First-principles data

PBE run on rock salt CaTe finished: lattice constant a = 6.397 Å [experimental value: a = 6.356 Å (NaCl type, 298 K)]
HSE06 run on monoclinic V3BiPb3O12 (Cc) finished: lattice constant a = 10.887 Å, lattice constant b = 15.404 Å, lattice constant c = 9.412 Å, cell angle β = 125.33 degrees
HSE06+D3 run on NaH3Se2O6 (P21/c) finished: lattice constant a = 5.747 Å, lattice constant b = 4.761 Å, lattice constant c = 11.532 Å, cell angle β = 118.55 degrees
r2SCAN run on monoclinic Ca4PrO10B3 (Cm) finished: lattice constant a = 8.139 Å, lattice constant b = 16.001 Å, lattice constant c = 3.617 Å, cell angle β = 101.40 degrees [experimental value: a = 8.135, b = 16.067, c = 3.602 Å (295 K, powder XRD, on the paper's own axes)]
PBE+U run on half-Heusler NiDySb finished: lattice constant a = 6.374 Å [experimental value: a = 6.298 Å (MgAgAs type (half-Heusler))]
B3LYP run on A-type La2O3 finished: lattice constant a = 3.952 Å, lattice constant c = 6.264 Å [experimental value: a = 3.938, c = 6.142 Å (hexagonal)]
vdW-DF3-opt2 run on NaLuS2 (R-3m) finished: lattice constant a = 3.869 Å, lattice constant c = 19.704 Å [experimental value: a = 3.891 Å (X-ray diffraction)]
BEEF-vdW run on Li2Pd3B (P4332) finished: lattice constant a = 6.867 Å [experimental value: a = 6.7 Å (polycrystal, electron diffraction)]
r2SCAN run on HoPt3 (Pm-3m) finished: lattice constant a = 4.076 Å [experimental value: a = 4.058 Å (diffraction)]
rVV10 run on cubic Bi4Si3O12 (I-43d) finished: lattice constant a = 10.396 Å [experimental value: a = 10.3 Å (eulytite, neutron diffraction)]
vdW-DF-cx run on cubic ZnLiN (F-43m) finished: lattice constant a = 4.878 Å [experimental value: a = 4.877 Å (fluorite type)]
B3LYP run on cubic TiCaO3 (Pm-3m) finished: lattice constant a = 3.871 Å [experimental value: a = 3.81 Å (E2_1 (perovskite type), listed as cubic, diffraction)]
r2SCAN run on orthorhombic SnMgSrSe4 (Fdd2) finished: lattice constant a = 21.968 Å, lattice constant b = 22.122 Å, lattice constant c = 13.489 Å [experimental value: a = 21.76, b = 21.858, c = 13.406 Å (293 K, diffraction, on the paper's own axes)]
r2SCAN run on double perovskite WMgBa2O6 finished: lattice constant a = 8.109 Å [experimental value: a = 8.108 Å (diffraction)]
r2SCAN+D3 run on monoclinic KSb (P2_1/c) finished: lattice constant a = 7.135 Å, lattice constant b = 6.921 Å, lattice constant c = 13.325 Å, cell angle β = 115.06 degrees [experimental value: a = 7.156, b = 6.917, c = 13.355 Å (diffraction, on the paper's own axes)]
B3LYP run on monoclinic Ba(IO3)2·H2O (C2/c) finished: lattice constant a = 13.707 Å, lattice constant b = 8.312 Å, lattice constant c = 9.051 Å, cell angle β = 131.26 degrees [experimental value: b = 7.981 Å (single crystal, 295 K, single-crystal X-ray diffraction, on the paper's own axes)]
r2SCAN run on orthorhombic Ni2Si finished: lattice constant a = 4.938 Å, lattice constant b = 3.697 Å, lattice constant c = 6.997 Å [experimental value: a = 5.001, b = 3.727, c = 7.054 Å (powder, Guinier X-ray diffraction, on the paper's own axes)]
SCAN run on marcasite-type OsP2 (Pnnm) finished: lattice constant a = 5.069 Å, lattice constant b = 5.880 Å, lattice constant c = 2.929 Å [experimental value: a = 5.084, b = 5.874, c = 2.904 Å (120 K, diffraction, on the paper's own axes)]
r2SCAN+rVV10 run on B2 IrY finished: lattice constant a = 3.404 Å [experimental value: a = 3.4 Å]
rev-vdW-DF2 run on orthorhombic WBi2O6 (Pca2_1) finished: lattice constant a = 5.475 Å, lattice constant b = 16.571 Å, lattice constant c = 5.471 Å [experimental value: a = 5.441, b = 16.44, c = 5.47 Å (298 K, powder XRD, on the paper's own axes)]
optB86b-vdW run on Y2C electride (R-3m) finished: lattice constant a = 3.584 Å, lattice constant c = 18.194 Å [experimental value: a = 3.617, c = 17.96 Å (anti-CdCl2 type)]
B3LYP run on orthorhombic Fe7C3 (Pnma) (remark: it relaxed far from the starting structure) finished: lattice constant a = 4.857 Å, lattice constant b = 6.696 Å, lattice constant c = 12.594 Å [experimental value: a = 4.537, b = 6.892, c = 11.913 Å (diffraction, on the paper's own axes)]
LAK run on CsCl-type OsTi finished: lattice constant a = 3.109 Å [experimental value: a = 3.081 Å (B2)]
rVV10 run on monoclinic ZrCl4 (P2/c) finished: lattice constant a = 6.289 Å, lattice constant b = 7.331 Å, lattice constant c = 6.248 Å, cell angle β = 109.37 degrees [experimental value: a = 6.361, b = 7.407, c = 6.256 Å (X-ray diffraction, on the paper's own axes)]